First-principles data

With r2SCAN, we obtain for Ag2MnF6 (P-3m1) an enthalpy of formation of -2.06 eV/atom.

With r2SCAN, we obtain for Ba3La2O6 (P-3m1, trigonal) an enthalpy of formation of -3.13 eV/atom.

Calculations on CaMg7Zn24O32 (P1, triclinic) with r2SCANh yield an enthalpy of formation of -1.97 eV/atom.

With r2SCAN, we obtain for NpCoPt (Imma, orthorhombic) an enthalpy of formation of -0.54 eV/atom.

Calculations on Ba8Sr8Ca7ZnMo8O48 (F-43m, cubic) with r2SCAN yield an enthalpy of formation of -2.87 eV/atom.

With r2SCAN, we obtain for ScCu3 (I4/mmm) an enthalpy of formation of -0.16 eV/atom.

With r2SCAN+rVV10, we obtain for NiAl31Bi16P16 (C2, monoclinic) an enthalpy of formation of -0.27 eV/atom.

Calculations on nickel diphosphate (C2/m, monoclinic) with r2SCAN+U yield an enthalpy of formation of -2.09 eV/atom.

With r2SCAN+rVV10, we obtain for Y2AsS (R-3m, rhombohedral) an enthalpy of formation of -2.10 eV/atom.

Calculations on Nb36Ga17C18P (P-6m2, hexagonal) with r2SCAN yield an enthalpy of formation of -0.61 eV/atom.

Calculations on BaPd4P2 (Cmmm) with r2SCAN yield an enthalpy of formation of -0.74 eV/atom.

With r2SCAN, we obtain for YV6Ge6 (P6/mmm, hexagonal) an enthalpy of formation of -0.47 eV/atom.

Calculations on CsZnAlF6 (Pnma, orthorhombic) with r2SCAN yield an enthalpy of formation of -3.34 eV/atom.

With HSE06, we obtain for 3C-gallium(III) phosphide an enthalpy of formation of -0.52 eV/atom. Experimentally, it has a formation enthalpy of -103.8 kJ/mol (from red phosphorus).

With r2SCAN, we obtain for Zr6P2O (C2/m, monoclinic) an enthalpy of formation of -1.44 eV/atom.

Calculations on ordered CuAlSe1.5S0.5 (C2, monoclinic) with B3LYP yield an enthalpy of formation of -0.96 eV/atom.

With r2SCANh, we obtain for Zn15SnGe16O48 (R3, rhombohedral) an enthalpy of formation of -1.74 eV/atom.

With HSE06, we obtain for SrGeSe2 (P21/c, monoclinic) an enthalpy of formation of -1.23 eV/atom.

Calculations on γ-tin(IV) nitride with HSE06 yield an enthalpy of formation of 0.23 eV/atom.

Calculations on orthorhombic perovskite strontium molybdate(IV) (Imma, orthorhombic) with r2SCAN yield an enthalpy of formation of -2.64 eV/atom. As measured, SrMoO3 (Pm-3m) has a formation enthalpy of -1280 kJ/mol, or -2.653 eV/atom.

Calculations on MgZrN2 (I41/amd) with HSE06+D3 yield an enthalpy of formation of -1.64 eV/atom.

With r2SCAN, we obtain for Sc3Tc (P63/mmc, hexagonal) an enthalpy of formation of -0.04 eV/atom.

With PBEsol, we obtain for Pd2ZrIn (Fm-3m) an enthalpy of formation of -0.73 eV/atom.

With r2SCAN+rVV10, we obtain for BaAl2O4 (P6322) an enthalpy of formation of -3.36 eV/atom. In experiments on BaAl2O4 (P63), the formation enthalpy is -2324 kJ/mol, or -3.441 eV/atom (298 K, Kubaschewski's thermochemical tables).

With r2SCAN, we obtain for ordered Cd0.2Zn0.8S (I-4, tetragonal) an enthalpy of formation of -0.94 eV/atom.

Calculations on BiScSe (P4/nmm, tetragonal) with r2SCAN+rVV10 yield an enthalpy of formation of -1.19 eV/atom.

Calculations on copper(I) aluminate (I-42d, tetragonal) with HSE06 yield an enthalpy of formation of -2.04 eV/atom.

Calculations on Hf2CuN (P63/mmc, hexagonal) with r2SCAN yield an enthalpy of formation of -0.91 eV/atom.

With r2SCAN+rVV10, we obtain for MnP-type platinum monogermanide an enthalpy of formation of -0.47 eV/atom. When it is measured, the formation enthalpy is -91 kJ/mol (by direct synthesis calorimetry).

Calculations on ZnMo2Re2S8 (Imm2, orthorhombic) with r2SCAN+rVV10 yield an enthalpy of formation of -0.85 eV/atom.

With r2SCAN+rVV10, we obtain for RbSbF6 (R-3) an enthalpy of formation of -2.83 eV/atom.

With r2SCAN+rVV10, we obtain for epsilon-iron monosilicide an enthalpy of formation of -0.30 eV/atom. Experiment gives it a formation enthalpy of -19 kcal/mol, or -0.412 eV/atom (298 K).